First-principles data

Ba1 Cu2 Ge1 S4 [P3121]
functional: r²SCAN
calculated direct band gap: 1.463 eV
experimental value: band gap = 2.49 eV (UV-vis diffuse reflectance)

wolframite-type InNbO4
functional: evGW0@r2SCAN
calculated direct band gap: 5.208 eV

Al2CO [P-4m2], +4.5% biaxial strain in the (001) plane, other dimensions held
functional: r²SCAN
calculated direct band gap: 2.017 eV

Al1 Bi1 O3 [P4mm], P = 10 GPa
functional: CAM-B3LYP
calculated direct band gap: 6.616 eV

Al1 Au1 S1 Se1 [Pm]
functional: HSE06+D3(BJ)
calculated direct band gap: 1.283 eV
directionally averaged hole effective mass (harmonic mean): 0.582 m_e

Cs3Li2I5 [Imm2]
functional: PBEsol+D3(BJ)
remark: doubtful: it relaxed to a cell whose proportions differ from the given one's by over 8%
calculated direct band gap: 4.036 eV

Li2 Nb5 O16 Ta1 [P1]
functional: r2SCANh
calculated direct band gap: 4.315 eV

Al1 As1 Ga1 Sb1 [R3m], under +4.5% shear between [11-20] and [0001]
functional: PBEsol0
calculated direct band gap: 1.075 eV
strain energy per atom: 5.582 meV per atom
σ_shear: 1.571 GPa

Cd3 Mg1 Se1 Te3 [Pmm2]
functional: RS-DDH
calculated direct band gap: 1.898 eV

Cu2HgSiSeTe3 [Cm], -3.6% uniaxial strain along [100], other dimensions held
functional: r²SCAN
calculated direct band gap: 0.340 eV

Al5 As6 In1 [C222]
functional: HSE
calculated direct band gap: 2.153 eV

Mg2 N2 Zn1 [I4/mmm], -1.2% (100) biaxial strain
functional: LDA
calculated direct band gap: 0.321 eV

Cu2 Ge1 Mg1 Se4 [I-42m], uniaxial strain ∥ [001]: +3%, transverse dimensions constant
functional: HSE
calculated direct band gap: 1.187 eV
strain energy per atom: 4.296 meV per atom
uniaxial normal stress (compression negative): 2.186 GPa

Ga1 In1 N3 Sc1 [P2/m]
functional: HSE
calculated direct band gap: 1.698 eV

K1 Li1 S2 Sn1 [C2/m], P = 1 GPa
functional: DD-RSH-CAM
calculated direct band gap: 3.117 eV

Al1 N7 Sc6 [R-3]
functional: r2SCANh
calculated direct band gap: 2.307 eV

Ag1 Cs1 Mg1 S2 [Cmme], (010) in-plane biaxial strain of +3%, no out-of-plane cell relaxation
functional: r2SCAN+D3(BJ)-ATM+SOC
calculated direct band gap: 2.858 eV

B2 P1 Sb1 [R3m]
functional: LDA
calculated direct band gap: 1.030 eV

Cu2ZnGeTe4 [I-42m], -1.5% uniaxial strain along [100]
functional: HISS
calculated direct band gap: 0.908 eV
strain energy per atom: 0.913 meV per atom
uniaxial normal stress (compression negative): -0.711 GPa

BaSe2 [I4/mmm]
functional: GGA-PBEsol
calculated direct band gap: 1.010 eV

Ga2 Na2 O2 S1 Se1 [Pm], -2% (001) biaxial strain
functional: HISS
calculated direct band gap: 4.063 eV

B1 Ga2 P3 [Imm2]
functional: r²SCAN
calculated direct band gap: 1.433 eV

In3AlO6 [P-6m2], +1.6% uniaxial strain along [11-20], other dimensions held
functional: DD-r2SCANH
calculated direct band gap: 3.913 eV

Au1 Na1 S2 [P4/mbm]
functional: PBEsol+D3(BJ)
calculated direct band gap: 0.773 eV